C8H8Fe2N8O4S2 (P-1): theory against experiment

Volume: calculated: HSE06+D3(BJ) 12.41 Å³/atom; PET-OMat-S+D3(BJ) (machine-learned potential) 12.86 Å³/atom; r2SCAN+D3(BJ) 12.14 Å³/atom; rVV10 12.32 Å³/atom | measured: 12.20 Å³/atom (183 K, diffraction)